Simulation summary

Task: estimate the GW (G₀W₀@PBE) result for InAlP2 (No. 115).
Answer: calculated electronic band gap 2.26 eV
Measurements on In0.5Al0.5P (zincblende random alloy, F-43m) find a smallest direct gap of 2.6 eV (film, low-temperature optical absorption).

Q: What does DFT-PBEsol give for ZrSnS4 (No. 82)?
A: The calculated electronic band gap is 1.37 eV.

Task: estimate the r2SCAN+D3(BJ) result for perovskite barium stannate (under 10 GPa pressure).
Answer: calculated electronic band gap 2.36 eV
Measurements on BaSnO3 (perovskite, Pm-3m) at ambient pressure find a band gap of 3.1 eV.

Q: What does DFT-HSE06 give for wurtzite indium nitride (No. 186) (under 1.5 GPa pressure)?
A: The calculated electronic band gap is 0.77 eV.
As measured, InN (P63mc) at ambient pressure has a band gap of 0.71 eV (10 K).

Q: What does DFT-r2SCAN give for fluorite-type AuGa2 (-1.2% [001] uniaxial strain)?
A: The calculated electronic band gap is 0.00 eV.
In the lab, unstrained AuGa2 (CaF2 type, Fm-3m) shows a band gap of 0 eV (a metal, no gap).

Q: What does HSE06@PBE give for w-BN (P63mc) (-3.6% biaxial strain in the (10-10) plane, other dimensions held)?
A: The calculated electronic band gap is 6.38 eV.
In the lab, unstrained BN (P63/mmc) shows an optical gap of 5.96 eV (deep-UV photoluminescence).

Task: estimate the DFT-PBEsol result for B2 RuGa (Pm-3m) (at 6 GPa).
Answer: calculated electronic band gap 0.00 eV

Q: What does DFT-PBEsol give for hcp lanthanum (under 8 GPa pressure)?
A: The calculated electronic band gap is 0.00 eV.
In experiments on La (fcc, Fm-3m) at ambient pressure, the band gap is 0 eV (a metal, no gap).

Q: What does B3LYP give for zinc-blende AlAs (F-43m) (+2% biaxial strain in the (111) plane)?
A: The calculated electronic band gap is 2.76 eV.
As measured, unstrained AlAs (F-43m) has a band gap of 2.16 eV (approximate).

Task: estimate the GW (G₀W₀@PBE) result for rock-salt lead selenide (No. 225).
Answer: calculated electronic band gap 0.60 eV
Experimentally, PbSe (Fm-3m) has a band gap of 0.27 eV (halite).

Q: What does DFT-PBEsol give for KLaTe2 (No. 166)?
A: The calculated electronic band gap is 1.53 eV.

Task: estimate the GW (G₀W₀@PBE) result for perovskite KMgF3 (Pm-3m) (at 9 GPa).
Answer: calculated electronic band gap 12.25 eV

Q: What does GW (G₀W₀@PBE) give for ScInN2 (No. 123)?
A: The calculated electronic band gap is 1.18 eV.

Task: estimate the AM05 result for PdBiSe (P213).
Answer: calculated electronic band gap 0.00 eV
When it is measured, the band gap is 0 eV (a metal, no gap).

Q: What does GW (G₀W₀@PBE) give for SnSi3 (P-4m2)?
A: The calculated electronic band gap is 0.64 eV.

Q: What does DFT-r2SCAN give for Ga3NP2 (P3m1)?
A: The calculated electronic band gap is 0.00 eV.

Task: estimate the PBE0 result for lithium cyanamide (No. 139) (under 3 GPa pressure).
Answer: calculated electronic band gap 5.74 eV

Q: What does DFT-PBEsol give for BaS3 (P-421m)?
A: The calculated electronic band gap is 1.38 eV.
When BaS3 (P-421m) is measured, the band gap is 2.6 eV (film, 295 K, optical transmission).

Task: estimate the WC result for Au2SnIn (P3m1).
Answer: calculated electronic band gap 0.00 eV

Task: estimate the AM05 result for B1 tantalum carbide.
Answer: calculated electronic band gap 0.00 eV

Task: estimate the DFT-PBEsol result for stishovite (silica) (No. 136) (+2% [110] uniaxial strain).
Answer: calculated electronic band gap 5.19 eV
When unstrained SiO2 (P42/mnm) is measured, the optical gap is 8.75 eV (single crystal, 290 K, optical absorption threshold).

Q: What does PBEsol0 give for strontium telluride (No. 225) (in the unit cell of BaTe)?
A: The calculated electronic band gap is 3.36 eV.
Experiment gives unstrained SrTe (Fm-3m) a smallest direct gap of 3.6 eV (optical spectroscopy).

Q: What does GW (G₀W₀@PBE) give for SnSiC2 (No. 115)?
A: The calculated electronic band gap is 1.70 eV.

Task: estimate the DFT-PBEsol result for half-Heusler LiMgAs (under 20 GPa pressure).
Answer: calculated electronic band gap 0.94 eV